Calculated properties

| Formula | Space group | Case | Method | Remark | Result | measured |
|---|---|---|---|---|---|---|
| Ti3PtS8 | R-3m, #166 | - | HSE12s | - | computed smallest direct gap 0.864 eV | - |
| Ge2S3H2 | R-3 | +1.5% biaxial strain in the (0001) plane, other dimensions held | MN12-SX | - | computed smallest direct gap 3.368 eV | - |
| C4H4TlI3N2 | P-1 | +1.5% uniaxial strain along [010] | PBE0+SOC | - | computed smallest direct gap 3.451 eV | - |
| chalcopyrite CuInTe2 | - | (001) in-plane biaxial strain of +1% | hybrid DFT (HSE06) | - | computed smallest direct gap 0.988 eV | unstrained CuInTe2 (I-42d): band gap = 0.95 eV |
| Rb2GeBr3Cl2I | Cm, #8 | - | hybrid DFT (HSE06) | - | computed smallest direct gap 1.382 eV; hole mass (harmonic mean over directions) 0.846 m_e | - |
| AgCNS | C2/c, #15 | sheared by +4.5% between the [100] and [010] axes | hybrid DFT (HSE06) | - | computed smallest direct gap 3.817 eV | - |
| PbAg2GeO4 | I222, #23 | - | hybrid DFT (HSE06) | - | computed smallest direct gap 2.581 eV | - |
| Pb3WO6 | Fm-3m, #225 | 3 GPa | MS2 | doubtful: the gap is so narrow that the bands may be crossed or inverted | computed smallest direct gap 0.314 eV | - |
| Al4SnSiTe2 | I-4, #82 | (001) in-plane biaxial strain of +2% | DFT (LDA) | - | computed smallest direct gap 0.879 eV | - |
| C23H25NO4 | P-1 | at 2 GPa | HSE06+D3(BJ) | doubtful: the cell isn't fully relaxed | computed smallest direct gap 2.616 eV | - |
| Rb2Sn3Te5 | C2/m, #12 | - | hybrid DFT (HSE06) | - | computed smallest direct gap 0.607 eV; hole mass (harmonic mean over directions) 0.622 m_e | - |
| C6H4BrNO | P21, #4 | 2 GPa | optPBE-vdW | - | computed smallest direct gap 0.783 eV | - |
| CsHg2TlTe4 | I222, #23 | - | DFT (LDA) | - | computed smallest direct gap 1.009 eV | - |
| GeTe2 | Pa-3 | on the lattice of PbTe2 | DFT (LDA) | - | computed smallest direct gap 0.389 eV | - |
| Y2NOCl | P3m1 | - | hybrid DFT (HSE06) | - | computed smallest direct gap 4.133 eV | - |
| CdAl2O4 | P21/m, #11 | - | HSEsol | - | computed smallest direct gap 4.178 eV | - |